Simulation summary

| Formula | Space group | Case | Method | Remark | Computed band-gap energy [eV] | experiment |
|---|---|---|---|---|---|---|
| FeGe(OH)6 | P1 | - | r2SCAN0 | - | 4.5 | - |
| cubic Rb2TeI6 | - | - | revTPSS | - | 1.4 | Rb2TeI6 (P4/mnc): optical gap = 1.46 eV (300 K, diffuse reflectance) |
| Sm4GaSbS9 | Aea2 | - | HSE06+D3 | 4f levels left out | 3.0 | band gap = 2.23 eV (orthorhombic) |
| marcasite RuP2 | - | - | r2SCAN0 | - | 1.8 | optical gap = 0.8 eV (single crystal, 298 K, contains 0.85 wt% Sn from flux, optical absorption edge) |
| alpha-K2Hg3Sn2S8 | - | on the r2SCAN+rVV10 structure | G0W0@r2SCAN | - | 2.5 | band gap = 2.4 eV (α, orthorhombic) |
| LiV3O8 (lithium vanadium oxide) | P21/m | - | MS2 | - | 1.9 | - |
| scheelite-type PbMoO4 | - | - | DFT-LDA | - | 2.4 | - |
| InF3 (indium fluoride) | R-3c | - | DFT (PBE) | - | 4.0 | band gap = 8.2 eV |